Task: estimate the r2SCAN+rVV10 result for Fm-3m Li2S(111) on F-43m CdS(111)B, fit 3.
Answer: separation work 0.854 J m-2, closest atomic contact across the interface 2.34 Å and interface dipole -1.12 eV

Task: estimate the r2SCAN+rVV10 result for hexagonal Co(0001) deposited on antifluorite Li2O(111) (remark: this method failed a lab check: work of separation).
Answer: separation work 0.631 J m-2

Task: estimate the r2SCAN+rVV10 result for cubic ZnSe(110) deposited on tetragonal Bi2OS2(001), fit 2.
Answer: separation work 0.418 J m-2, closest atomic contact across the interface 2.45 Å and interface dipole 0.377 eV

Q: What does r2SCAN+rVV10 give for cubic BN(110) deposited on hexagonal CdSe(11-20)?
A: The separation work is 0.304 J m-2, the closest atomic contact across the interface is 2.77 Å and the interface dipole is 0.336 eV.

Q: What does r2SCAN+rVV10 give for P-3m1 MgBr2(0001) on P-3m1 AgScSe2(10-10)?
A: The separation work is 0.189 J m-2, the closest atomic contact across the interface is 3.74 Å and the interface dipole is -0.159 eV.

Task: estimate the r2SCAN+rVV10 with HSE06 band edges result for body-centered tetragonal In(101)/perovskite CaSnO3(010) (remark: this method failed a lab check: a barrier's change between two metals on one substrate).
Answer: barrier height Φ_Bn 0.976 eV and barrier height Φ_Bp 3.23 eV

Task: estimate the r2SCAN+rVV10 with HSE06 band edges result for rhombohedral BaTiF6(01-12) with a rhombohedral AlF3(01-12) overlayer, fit 2.
Answer: valence-band edge of the film above that of the substrate -1.06 eV and conduction-band edge of the film above that of the substrate 3.05 eV

Task: estimate the r2SCAN result for Fe11Co7Al2 [P4/mmm].
Answer: rigidity modulus 106 GPa and E-modulus 269 GPa

Task: estimate the r2SCAN result for tetragonal TiNi9Ge2 [P4/mmm, #123].
Answer: calculated density 8.96 g/cm^3, energy above the convex hull of competing phases 2 meV/atom, cohesive energy 4.84 eV atom⁻¹ and Fermi-level density of states 0.44 per eV per atom

Task: estimate the r2SCAN+rVV10 result for rhombohedral MoB2(10-14) deposited on cubic ZnSe(110).
Answer: closest atomic contact across the interface 2.07 Å and interface dipole 0.385 eV

Q: What does a learned potential, on a structure that it relaxed and DFT didn't give for AlWO4 [C2/m] (partner: Ni(111))?
A: The ML force field W_adh for the interface with Ni(111) (MLFF-optimised structure, not re-optimised by DFT) is 1.03 J m-2, the wetting ratio with Ni(111) from a machine-learned potential (structure relaxed with that potential, not with DFT) is 0.22 and the ML-potential excess energy per unit area of the interface with Ni(111) (relaxed with the same potential only, not with DFT) is 2.51 J m-2.

Task: estimate the r2SCAN+rVV10 result for α-Al(100) deposited on zircon-type HfSiO4(110) (remark: this method failed a lab check: work of separation).
Answer: separation work 0.841 J m-2

Q: What does r2SCAN with HSE06 band edges give for Re/InP(110) (remark: this method failed a lab check: a barrier's change between two contacts on one III–V crystal; this method failed a lab check: a barrier's change between two nitrides or other such compounds on Si or Ge)?
A: The barrier height Φ_Bn is 0.214 eV and the barrier height Φ_Bp is 1.12 eV.

Task: estimate the r2SCAN+rVV10 result for cubic ZrN(100) deposited on orthorhombic YGe(010).
Answer: separation work 1.68 J m-2, closest atomic contact across the interface 2.54 Å and Φ(film) − Φ(substrate) -2.30 eV

Task: estimate the r2SCAN+rVV10 result for cubic CaF2(110) deposited on tetragonal CuGaS2(110).
Answer: separation work 0.790 J m-2, closest atomic contact across the interface 1.91 Å and interface dipole -2.15 eV

Q: What does r2SCAN+rVV10 give for orthorhombic PdSi(011) deposited on TiO2(101) [I41/amd]?
A: The closest atomic contact across the interface is 1.65 Å and the interface dipole is -0.159 eV.

Task: estimate the r2SCAN with hybrid band edges result for Al0.5Zr0.5O1.07N0.46 on a 4H-SiC substrate (remark: a learned potential made the glass).
Answer: valence-band edge of the semiconductor above that of the insulator 1.32 eV

Task: estimate the r2SCAN+rVV10 result for 2L-TaTe4Br (remark: this method failed a lab check: work of separation).
Answer: interfacial work of separation 0.308 J m-2

Task: estimate the r2SCAN result for mullite-type Bi2Ga4O9.
Answer: K_0 104 GPa
Experiment gives it a bulk modulus of 102 GPa (synchrotron powder XRD in diamond anvil cell).

Q: What does r2SCAN give for tetragonal Fe5Co4Al [P4/mmm, #123]?
A: The K_0 is 178 GPa.

Task: estimate the r2SCAN+rVV10 result for γ-AgI(110) deposited on monoclinic Ag2SiS3(001), fit 2.
Answer: separation work 0.318 J m-2, closest atomic contact across the interface 2.44 Å and interface dipole 0.361 eV

Q: What does r2SCAN+rVV10 give for Pnma IrGe(001) on F-43m GaP(100)?
A: The closest atomic contact across the interface is 2.25 Å.

Q: What does r2SCAN+rVV10 with HSE06 band edges give for Fm-3m NaI(100) on R-3m Ba2NF(10-14)?
A: The valence-band edge of the film above that of the substrate is -2.72 eV and the conduction-band edge of the film above that of the substrate is -0.0937 eV.

Task: estimate the r2SCAN+rVV10 result for hexagonal CdSe(0001)B deposited on rhombohedral SnSb2Te4(0001), fit 2.
Answer: separation work 0.429 J m-2, closest atomic contact across the interface 3.10 Å and interface dipole 0.543 eV